Simulation summary

Formula & Symmetry & Case & expt. & Functional & Remark & Result \\
\hline
Ag4FeHf5 & P4/mmm & - & - & MACE-MPA-0 (machine-learned potential) & - & ΔHf 0.0 eV per atom \\
HfLi2F6 & P-31m & - & volume = 11.06 Å³/atom (293 K, diffraction) & rev-vdW-DF2 & - & volume per atom 11 Å^3/atom \\
GdCsSeS & P2/m & - & - & r²SCAN0 & - & largest atomic spin magnetic moment 7.047 μ_B \\
Al5Mo4Ir & P4/mmm & - & - & r²SCAN+rVV10 & - & density of states within about 0.2 eV of the Fermi energy 0.566 states/eV per atom \\
Sr2YScAg4Zn4 & C2/m & - & - & vdW-DF3-opt1 & - & calculated band gap 0.0 eV \\
rock salt GaTe & - & +1% uniaxial strain along [110], other dimensions held & - & PET-OMat-S (machine-learned potential) & - & elastic strain energy 0.452 meV/atom; uniaxial stress (tension positive) 0.568 GPa \\
TaK2Br6 & Fm-3m & - & - & PBEsol & - & bulk elastic modulus 15 GPa \\
CuRuTaMg & P4/nmm & - & - & PBEsol & - & calculated band gap 0.0 eV \\
CdAuSrGe2 & I-4m2 & - & - & TM & - & density of states within about 0.2 eV of the Fermi energy 0.233 states/eV per atom \\
AlW6Nb & P4/mmm & - & - & MACE-MPA-0 (machine-learned potential) & - & C44 95.78 GPa; polycrystalline Poisson's ratio ν (Hill average) 0.349; isotropic aggregate VP 5.241 km s⁻¹; transverse sound velocity vt of the polycrystalline aggregate 2.523 km s⁻¹; θD from the mean sound velocity 334.4 K \\
Ga3InPSb3 & Amm2 & -3% biaxial strain in the (100) plane & - & PBEsol & - & calculated band gap 0.0 eV \\
CSe2 & P42/mnm & at 3 GPa & - & mTASK & doubtful & hole effective mass mh* harmonically averaged over directions 0.626 m_0 \\
Y6CdMgSi4 & P4/mmm & - & - & LDA & - & density of states within about 0.4 eV of the Fermi energy 0.841 states/eV per atom \\
GaNi6Mn & P4/mmm & -2.4% uniaxial strain along [001] & - & PBEsol & - & elastic strain energy 2.871 meV/atom; uniaxial stress (tension positive) -3.365 GPa \\
Nb7Ru & Im-3m & +4.5% uniaxial strain along [001] & - & HISS & - & calculated band gap 0.0 eV \\
Mg2PbZnTe4 & Pm & +1% uniaxial strain along [100] & - & r2SCAN & - & median energy of optical transitions 4.378 eV; elastic strain energy 0.322 meV/atom; uniaxial stress (tension positive) 0.317 GPa \\
WHfO5 & Pm & +2% biaxial strain in the (001) plane, other dimensions held & - & PBEsol & - & hole effective mass mh* harmonically averaged over directions 2.351 m_0; elastic strain energy 13.37 meV/atom; ⟨σ∥⟩ (tension positive) 8.459 GPa \\
Ru5IrTaTi & Pmm2 & - & - & PBEsol & - & ΔHf -0.3 eV per atom \\
BiInHg2Sr & C2/m & - & - & r2SCAN & - & volume per atom 29 Å^3/atom \\
Zr2CuAs2 & P63/mmc & - & - & HSE06 & - & density of states within about 0.2 eV of the Fermi energy 0.369 states/eV per atom; Voigt–Reuss–Hill shear modulus 59.04 GPa; Hill-averaged Young's modulus 154.0 GPa; C11 214.1 GPa; C12 107.9 GPa; C13 100.4 GPa \\
Mn2Li14O9 & P-3 & +3% biaxial strain in the (0001) plane & - & HISS & - & net magnetization 0.4 μB per atom \\
NaO2Cl & Cmcm & - & - & SevenNet-0 (machine-learned potential) & doubtful: it relaxed to a cell whose proportions differ from the given one's by over 8% & bulk elastic modulus 24 GPa \\
Ca5PdAg4 & P4/mmm & -0.5% uniaxial strain along [100] & - & r2SCAN & - & length of lattice vector c 18.36 angstrom; theoretical density 5.053 g/cc; mean nearest-neighbour distance 3.146 angstrom; smallest first-neighbour distance of palladium 3.073 angstrom; longest Pd–neighbour distance in the first coordination sphere 3.073 angstrom; mean strain normal to the load axis 0.160 % \\
GaLuB2O6 & R-3 & -3% biaxial strain in the (0001) plane & - & HSE06+BSE & doubtful & exciton binding energy (lowest direct state) 1.742 eV; energy of the first bright exciton 5.580 eV; BSE refractive index at 589 nm 1.911 \\